Calculated properties

formula  symmetry  system  experimental value  functional  remark  result
ZrI2  Pmn21  -  -  r2SCAN+rVV10  -  magnetization M 0.00 Bohr magnetons per atom
Ba3Ti4O9  C2  -  -  r2SCAN+U  -  magnetization M 0.00 Bohr magnetons per atom
AgCsS3  C2/c  -  -  r2SCAN+rVV10  -  density 4.12 g/cc; energy relative to competing phases 30 meV/atom; cohesive energy 3.19 eV per atom
Sc3HgS  Pnma  (103) surface  -  r2SCAN+rVV10  -  specific surface energy 1.41 J/m2
Cu4Al7GeO16  P2/m  -  -  r2SCAN+U  -  cell volume per atom 9.5 Å³ per atom
OPb  Pmn21  -  OPb (P4/nmm): smallest direct gap 2.84 eV (300 K, optical absorption)  HSE  -  calculated direct gap E_g^dir 2.85 eV
BaPb15Se16  Im-3m  -  -  r2SCAN+rVV10  -  density 7.96 g/cc; energy relative to competing phases 6 meV/atom; cohesive energy 3.65 eV per atom
tetragonal LaO4V  -  -  -  HSE  -  calculated direct gap E_g^dir 4.60 eV
Bi12In3NiO28  P1  -  -  HSE  -  calculated electronic band gap 1.75 eV
cubic O3SrTi  -  -  -  HSE06 (on a learned potential's structures, which DFT didn't relax again where its forces were small, with any size correction from that potential's own relaxations, and in HSE06's lattice)  -  HSE06 diffusion barrier for interstitial copper along the most favourable path 1.268 eV
Mo2Zn9Ga3  P-3m1  -  -  r²SCAN  -  formation energy per atom -0.12 eV per atom
Si2WZr2  P4/mbm  -  -  r²SCAN  -  cell volume per atom 17.0 Å³ per atom
Cu13Pd3  Amm2  -  -  r²SCAN  -  density 9.77 g/cc; energy relative to competing phases 13 meV/atom; cohesive energy 4.00 eV per atom; DOS at the Fermi level 0.29 per eV per atom
N24OsSi17  Pm  no spin  -  r²SCAN  -  cell volume per atom 10.6 Å³ per atom
AlC3Mo2Nb2  P63/mmc  -  -  DFT-LDA  -  bulk modulus B 249 GPa
Ba3SiO5  I4/mcm  -  -  r2SCAN+rVV10  -  elongation of the Wulff polyhedron 1.08; Wulff shape flatness 1; Wulff area ratio A_{hkl}/A_total for the dominant form 49 %; average surface energy of the equilibrium crystal shape 0.97 J/m2; E_f of a 5 nm nanoparticle -3.101 eV per atom; particle sphericity from the Wulff construction 0.932
Ho2VO4(PO4)  I-4m2  -  -  DD-r2SCANH  4f levels left out  calculated electronic band gap 6.01 eV
MnNi2  I41/amd  (100) surface  -  r²SCAN  -  work function φ 4.36 eV
CaLa2O6Sn  R-3  -  -  HSE  -  cell volume per atom 14.5 Å³ per atom
Ni5B2  C2/c  interstitial Cl  -  r²SCAN  with one B atom pushed out of its site  effective volume of one added chlorine atom 16.9 Å^3
γ-Ca2GeO4  -  -  -  r²SCAN  -  electronic contribution to the dielectric constant from r2SCAN 2.99
BiSn2Sr5  I4/mcm  -  -  r²SCAN  -  formation energy per atom -0.88 eV per atom
Al15MoO32Sn8  P1  -  -  r²SCAN  -  formation energy per atom -2.57 eV per atom
Sr2HfS4  Pbam  (111) surface  -  r²SCAN  -  specific surface energy 0.50 J/m2
CdMg5O6  C2/m  -  -  r²SCAN  -  surface V_O formation energy 4.86 eV
Co3GaZr2  P63/mmc  -  -  r²SCAN  -  magnetization M 0.00 Bohr magnetons per atom
GeRbSe4Sm  P212121  -  -  HSE06+D3  -  formation energy per atom -1.34 eV per atom
FeIrO6Sr  C2  -  -  r²SCAN  -  density 5.87 g/cc; cohesive energy 4.93 eV per atom
MnIr2  Cmmm  (311) surface, slab: large  -  BEEF-vdW, on RPBE's structures  -  ΔE_ads of O* (DFT, BEEF-vdW) -0.31 eV
BiSSbTe2  R3m  -  -  HSE  -  calculated direct gap E_g^dir 0.64 eV
La4Si3  I-43d  -  -  GGA-PBEsol  -  cell volume per atom 27.4 Å³ per atom
Ca2O4V  P21/c  (10-4) surface, on: anion  -  r2SCAN+U  -  energy of adsorption E_ad of H bound to an anion 0.00 eV